Simulation summary

When Ga6AsP5 [C222] is calculated with GW (G₀W₀@r²SCAN), the theoretical band gap is 2.16 eV.

We ran DFT-HSE06 on Co₄Pd₃Fe₂ [C2/m] and found that its theoretical band gap is 0.00 eV.

When MgHfN₂ [P3m1] is calculated with DFT-r2SCAN, the theoretical band gap is 2.81 eV.

We ran DFT-HSE06 on TeSe₃O [P1] and found that its theoretical band gap is 1.73 eV.

We ran DFT-r2SCAN on Mn₃CdGe₂ [P6/mmm] and found that its theoretical band gap is 0.00 eV.

We ran DFT (LDA) on GaAl₅As₆ [Pmm2] (-1.2% isotropic strain within the (001) plane) and found that its theoretical band gap is 1.21 eV.

We ran DFT-HSE06 on Pb2CdSn2S5 [R-3m] (+0.5% biaxial strain in the (0001) plane) and found that its theoretical band gap is 0.65 eV.

When GaAl₂As₃ [P3m1] is calculated with TPSSh, the theoretical band gap is 1.88 eV.

We ran SCAN on Si4CSn3 [Pmm2] (-2% biaxial strain in the (001) plane) and found that its theoretical band gap is 0.00 eV.

When Cu2ZnGeS2Te2 [C2] is calculated with HSEsol+SOC, the theoretical band gap is 0.95 eV.

We ran PBEsol+DMFT on Cr₃Co [Pm3̄n] (uniaxial strain ∥ [001]: -1.6%) and found that its theoretical band gap is 0.00 eV.

We ran DFT-HSE06 on Ag2HgSiSe2Te2 [Pm] (-3.6% uniaxial strain along [001], other dimensions held) and found that its theoretical band gap is 0.64 eV.

When In₇Zn₅ [Pmm2] is calculated with r²SCAN+SOC, the theoretical band gap is 0.00 eV.

When RhTeCl [C2/m] (shear strain of +3.6% between the [001] and [010] directions) is calculated with HLE17, the theoretical band gap is 1.08 eV. Experiment gives unstrained RhTeCl (C2/m) a band gap of 0.7 eV (295 K, transmission EELS excitation onset).

When Pb₃SnMgTe₅ [R3m] is calculated with N12-SX, the theoretical band gap is 0.88 eV.

We ran DD-r²SCANH on Al₈P₅Sb₃ [Amm2] and found that its theoretical band gap is 1.51 eV.

We ran GLLB-SC on Ga4P3As [I-42m] and found that its theoretical band gap is 2.32 eV. When GaP0.75As0.25 (alloy, F-43m) is measured, the band gap is 2.12 eV (300 K, indirect, single-crystal epitaxial film, optical measurement).

We ran PBEsol+DMFT on Sc₂FeRu₃C₂P₂ [Cm] (-1.6% isotropic strain within the (100) plane) and found that its theoretical band gap is 0.00 eV.

When Hf4Zr4Mo3WIr4 [P-43m] (+3% biaxial strain in the (001) plane, other dimensions held) is calculated with DFT-HSE06, the theoretical band gap is 0.00 eV.

When K₂Ag₂CuPdS₄ [Cm] (at the lattice parameters of K₂Na₂CuPdS₄) is calculated with BEEF-vdW, the theoretical band gap is 0.00 eV.

When Ge₂BiIn₃Te₈ [Pm] is calculated with DFT (LDA), the theoretical band gap is 0.00 eV.

When BN [P-6m2] (+1% uniaxial strain along [1-100]) is calculated with DFT-HSE06, the theoretical band gap is 5.61 eV. Measurements on unstrained BN (P-6m2) find an optical gap of 6.04 eV (deep-UV cryogenic micro-photoluminescence of the exciton).

When CuGaSi2O6 [R3] (-1% biaxial strain in the (0001) plane) is calculated with DFT-HSE06, the theoretical band gap is 2.49 eV.

We ran GW (G₀W₀@r²SCAN) on C4H12CuN2O4 [P21/c] (at 1 GPa) and found that its theoretical band gap is 4.98 eV.

When PbZn₄S₃Se₂ [I4̄m2] is calculated with DFT-HSE06, the theoretical band gap is 1.58 eV.

When In₃GaTeSe₂S [P2/m] is calculated with optB88-vdW, the theoretical band gap is 0.39 eV.

When Ba₂HfTaO₆ [P4/mmm] ((110)-plane biaxial strain: +2%, cell clamped out of plane) is calculated with LAK, the theoretical band gap is 0.00 eV.

When Nb₅Se₄ [I4/m] (uniaxial strain ∥ [100]: +1.5%) is calculated with HISS, the theoretical band gap is 0.00 eV. In the lab, unstrained Nb5Se4 (I4/m) shows a band gap of 0 eV (a metal, no gap).

When Ti3MnPd4 [P4/mmm] is calculated with MS-PBEl, the theoretical band gap is 0.00 eV.

We ran mBJ on Cd₂Hg₂S₂SeTe [Amm2] and found that its theoretical band gap is 0.60 eV.

We ran SCAN on B1 calcium sulphide and found that its theoretical band gap is 2.83 eV. Experiment gives it a band gap of 4.52 eV (cubic, single crystal, indirect, optical absorption).

We ran rev-vdW-DF2 on FeWO₄Cl [Pmmn] (spiral order, spins rotating in 90° steps) and found that its theoretical band gap is 0.77 eV.